Simulation summary

Task: estimate the DFT (PBE) result for Hf3NbO8 [P2/m].
Answer: volume 12.7 Å³ per atom

Task: estimate the DFT (PBE) result for B2 RhTi [Pm-3m].
Answer: volume 15.0 Å³ per atom
Experiment gives RhTi (P4/mmm) a volume of 14.95 Å³/atom (diffraction).

Task: estimate the DFT (LDA) result for NiPtTe2 [R3m].
Answer: volume 20.4 Å³ per atom

Q: What does CHGNet 0.3.0+D3(BJ) (machine-learned potential) give for ZrPtS2Se2 [C2/m] (+0.5% biaxial strain in the (100) plane)?
A: The volume is 20.4 Å³ per atom.

Task: estimate the DFT (PBE) result for BiPtY [F-43m] (+2% axial strain in the [111] direction).
Answer: volume 25.8 Å³ per atom

Task: estimate the BLYP result for NbSiAs [P4/nmm].
Answer: volume 17.3 Å³ per atom
In experiments on it, the volume is 16.04 Å³/atom (diffraction).

Q: What does Vashishta (force field) give for high cristobalite (SiO2) (-2.4% axial strain in the [001] direction)?
A: The volume is 17.1 Å³ per atom.
Experimentally, unstrained SiO2 (Fd-3m) has a volume of 15.04 Å³/atom (diffraction).

Q: What does DFT (r2SCAN) give for Ti2ZrBa3O9 [Amm2]?
A: The volume is 13.5 Å³ per atom.

Task: estimate the PET-MAD-S 1.6+D3(BJ) (machine-learned potential) result for cubic MoMgSr2O6 (at p = 7.5 GPa).
Answer: volume 11.6 Å³ per atom
In the lab, MoMgSr2O6 (P-1) at ambient pressure shows a volume of 12.29 Å³/atom (diffraction).

Task: estimate the DFT (PBEsol) result for NiFe2 [Fd-3m].
Answer: volume 11.1 Å³ per atom

Q: What does DFT (LDA) give for Ni3PdGe4 [Pm]?
A: The volume is 13.6 Å³ per atom.

Q: What does DFT (PBE) give for BaSrHfTiO6 [Pmmm] (+1.5% uniaxial strain along [001])?
A: The volume is 13.8 Å³ per atom.

Q: What does PET-MAD-S 1.6 (machine-learned potential) give for ZnMgS2 [P4/mmm]?
A: The volume is 16.9 Å³ per atom.

Q: What does PET-OMat-S (machine-learned potential) give for Au2Li [P-3m1]?
A: The volume is 16.5 Å³ per atom.

Task: estimate the DFT (PBEsol) result for AlGa3N4 [P3m1] (biaxially strained by +1% in the (0001) plane).
Answer: volume 11.3 Å³ per atom

Q: What does DFT (PBE) give for AlFeNb [Cm]?
A: The volume is 14.5 Å³ per atom.

Task: estimate the CHGNet 0.3.0 (machine-learned potential) result for WP [I41md].
Answer: volume 14.5 Å³ per atom
In experiments on WP (Pnma), the volume is 14.39 Å³/atom (diffraction).

Q: What does GFN1-xTB (tight binding) give for MoSSe [P-3m1] (remark: doubtful: it relaxed to a cell whose proportions differ from the given one's by over 8%)?
A: The volume is 19.0 Å³ per atom.

Task: estimate the DFT (PBE) result for IrPtGeSi [Pmn21] (+2% axial strain in the [010] direction).
Answer: volume 15.8 Å³ per atom

Task: estimate the DFT (PBEsol) result for Au3K2 [Immm] (biaxially strained by +2.4% in the (001) plane).
Answer: volume 27.1 Å³ per atom
Experimentally, unstrained Au3K2 (Immm) has a volume of 27.04 Å³/atom (diffraction).

Q: What does r2SCAN+D3(BJ) give for Ti2CaSrO6 [I-42m]?
A: The volume is 11.4 Å³ per atom.

Q: What does PET-OMat-S (machine-learned potential) give for Ti2SrPbO6 [P4mm] (-3% axial strain in the [110] direction) (remark: doubtful: it relaxed to a cell whose proportions differ from the given one's by over 8%)?
A: The volume is 13.4 Å³ per atom.

Q: What does optB88-vdW give for Li2TaNbO6 [R3] (-3% uniaxial strain along [0001])?
A: The volume is 10.6 Å³ per atom.

Task: estimate the DFT (PBE) result for moissanite-6H (SiC) (biaxially strained by +1% in the (10-10) plane).
Answer: volume 10.7 Å³ per atom
In experiments on unstrained SiC (6-layer polytype, P63mc), the volume is 10.36 Å³/atom (diffraction).

Q: What does r2SCAN+D3(BJ) give for K2Te [Fm-3m] (at p = 4 GPa)?
A: The volume is 37.1 Å³ per atom.
In experiments on K2Te (Fm-3m) at ambient pressure, the volume is 46.50 Å³/atom (diffraction).

Q: What does vdW-DF give for hcp Zn (biaxially strained by +1.5% in the (11-20) plane)?
A: The volume is 15.6 Å³ per atom.
In experiments on unstrained Zn (P63/mmc), the volume is 15.21 Å³/atom (diffraction).

Task: estimate the DFT (PBE) result for NiFe [Pm-3m].
Answer: volume 11.6 Å³ per atom
When NiFe (P4/mmm) is measured, the volume is 11.49 Å³/atom (diffraction).

Task: estimate the DFT (PBEsol) result for ZnCdMg2S4 [P4mm] (at p = 3 GPa).
Answer: volume 17.1 Å³ per atom

Task: estimate the PET-OMAD-S (machine-learned potential) result for zinc-blende GaAs [F-43m] (-4.5% uniaxial strain along [111]).
Answer: volume 22.1 Å³ per atom
Experimentally, unstrained GaAs (F-43m) has a volume of 22.59 Å³/atom (diffraction).

Q: What does PET-OMAD-S (machine-learned potential) give for Ni2AuPtSi2 [P3m1] (biaxially strained by -0.5% in the (0001) plane)?
A: The volume is 13.6 Å³ per atom.

Q: What does DFT (PBEsol) give for double perovskite MoFeCa2O6 (biaxially strained by +3% in the (010) plane) (remark: doubtful)?
A: The volume is 11.0 Å³ per atom.
In experiments on unstrained MoFeCa2O6 (P21/c), the volume is 11.52 Å³/atom (diffraction).

Q: What does r2SCAN+D3(BJ) give for MoNbSe4 [Cm] (+0.75% axial strain in the [100] direction)?
A: The volume is 21.1 Å³ per atom.